stibnite Sb2S3 (Pnma) by vdW-DF3-opt2, Reuss's bound, as under hydrostatic pressure → bulk modulus 30 GPa; vs expt.: bulk modulus 27.2 GPa (300 K, synchrotron powder XRD)
thorium sesquisulfide (Pnma, #62) by rVV10 → volume 24.1 Å³/atom; vs expt.: volume 23.61 Å³/atom (diffraction)
platinum diselenide (P-3m1, #164) by SCAN → theoretical least direct gap 0.93 eV
Na3MoO4Cl (P4/nmm) by HSEsol → theoretical band gap 6.07 eV
Au3Y (Pmmn, #59) by revPBE → formation energy -0.72 eV/atom
In2Zn3S6 (P3m1, #156) by LAK → formation energy -0.90 eV/atom
alpha-tungsten carbide by MS2 → isotropic shear modulus 300 GPa, isotropic Young's modulus 724 GPa, isotropic Poisson's ratio 0.208, elastic constant C11 742 GPa, elastic constant C12 250 GPa, elastic constant C13 186 GPa; vs expt.: shear modulus 270 GPa (298 K), Young's modulus 690 GPa (297 K, approximate), Poisson's ratio 0.22 (hexagonal), C11 720 GPa (single crystal, ultrasonic pulse-echo), C12 254 GPa (single crystal), C13 267 GPa (single crystal)
C15 V2Hf (Fd-3m, #227) by PET-OMat (a learned potential that was trained on PBE), at its own relaxed structure and not DFT's (remark: in space group I4_1/amd) → formation energy 0.02 eV/atom
BaKB5O9 (P21/c, #14) by optB86b-vdW → lattice constant a 6.700 Å, lattice constant b 14.465 Å, lattice constant c 8.391 Å, cell angle β 104.66 degrees
Ag2RbSbS4 (P3221, #154) by PBE0 → volume 27.3 Å³/atom; vs expt.: volume 26.49 Å³/atom (diffraction)
potassium metavanadate (Pbcm, #57) by RPBE → electronic permittivity 2.92
InSb2S4Cl (C2/m) by PBE0 → lattice constant a 20.495 Å, lattice constant b 3.845 Å, lattice constant c 11.998 Å, cell angle β 120.00 degrees; vs expt.: a = 19.877, b = 3.852, c = 11.484 Å (293 K, X-ray diffraction, on the paper's own axes)
zinc-blende ZnSe (F-43m) by PBE → elastic constant C33 79.7 GPa, elastic constant C44 37.1 GPa, elastic constant C66 37.1 GPa; vs expt.: C44 44.1 GPa (298 K)
D03 triiron silicide by HSE06+D3 → spin moment of Fe 2.95 μB; vs expt.: ordered moment 2.4 μB (for Fe)
CuBaB2O5 (C2, #5) by HSEsol → theoretical least direct gap 4.20 eV
CsCl-type AuTm by HSEsol → volume 21.4 Å³/atom; vs expt.: volume 21.80 Å³/atom (diffraction)